{"formula": "monoclinic MnCu₂SnTe₃Se", "sg": "Cm", "xc": "HSE06", "maximum site-projected spin moment [Bohr magnetons]": 4.551}
{"formula": "tetragonal Cs₂MoOCl₅", "sg": "I4mm", "xc": "HSE06", "maximum site-projected spin moment [Bohr magnetons]": 0.485}
{"formula": "ilmenite-type MnSnO₃", "sg": "R-3", "xc": "r2SCAN", "remark": "not the ground state", "maximum site-projected spin moment [Bohr magnetons]": 4.353}
{"formula": "cubic Ba₂IrNiO₆", "sg": "Fm-3m", "case": "biaxial ε∥ = +2%, (001) plane", "xc": "HSE06", "maximum site-projected spin moment [Bohr magnetons]": 1.790}
{"formula": "rhombohedral InCoF₆", "sg": "R-3", "xc": "r2SCAN", "maximum site-projected spin moment [Bohr magnetons]": 3.215}
{"formula": "Na2AuCoO4", "sg": "Cm", "case": "+0.75% biaxial strain in the (100) plane", "xc": "OFR2", "maximum site-projected spin moment [Bohr magnetons]": 1.562}
{"formula": "CoCd2O3", "sg": "Cc", "xc": "HSE12", "remark": "not the ground state", "maximum site-projected spin moment [Bohr magnetons]": 2.605}
{"formula": "triclinic CuC₂N₂Se₂", "sg": "P-1", "case": "in the unit cell of CuC₂N₂S₂", "xc": "rVV10", "maximum site-projected spin moment [Bohr magnetons]": 0.408}
{"formula": "In3CrNi2O6", "sg": "C2/m", "xc": "HSE06", "maximum site-projected spin moment [Bohr magnetons]": 2.581}
{"formula": "monoclinic Cd₂MnI₅Cl", "sg": "Cm", "case": "uniaxially strained by +1.5% along [100]", "xc": "LDA", "maximum site-projected spin moment [Bohr magnetons]": 4.505, "energy difference ΔE with respect to the unstrained lattice [meV/atom]": 0.971, "uniaxial stress σ (positive in tension) [GPa]": 0.704}
{"formula": "monoclinic Sc₂MnNbO₇", "sg": "Cm", "xc": "HISS", "maximum site-projected spin moment [Bohr magnetons]": 3.354}
{"formula": "rhombohedral CaMnF₆", "sg": "R-3", "case": "uniaxially strained by -4.5% along [0001], zero transverse strain", "xc": "HISS", "maximum site-projected spin moment [Bohr magnetons]": 2.651, "energy difference ΔE with respect to the unstrained lattice [meV/atom]": 3.799, "uniaxial stress σ (positive in tension) [GPa]": -1.659}
{"formula": "orthorhombic GeCu₂O₄", "sg": "Fddd", "case": "biaxial ε∥ = +2%, (110) plane", "xc": "PBEsol+SOC", "maximum site-projected spin moment [Bohr magnetons]": 0.542, "highest atom-resolved orbital moment mL in absolute value [Bohr magnetons]": 0.035, "measured": "GeCu2O4 (I41/amd): ordered moment = 0.89 μB (for Cu, roughly, at 2 K, by neutron diffraction, on a powder)"}
{"formula": "tetragonal CaRuO₄", "sg": "I4₁/a", "case": "biaxial ε∥ = +1%, (001) plane", "xc": "PBEsol", "maximum site-projected spin moment [Bohr magnetons]": 0.793, "energy difference ΔE with respect to the unstrained lattice [meV/atom]": 1.293, "direction-averaged in-plane stress σip (positive for tension) [GPa]": 1.605}
{"formula": "rhombohedral Ge₂MnSe₄", "sg": "R-3m", "case": "external pressure of 1 GPa", "xc": "rVV10", "maximum site-projected spin moment [Bohr magnetons]": 2.959}
{"formula": "cubic ZrFe₂Ga", "sg": "Fm-3m", "xc": "HSE06", "maximum site-projected spin moment [Bohr magnetons]": 3.128}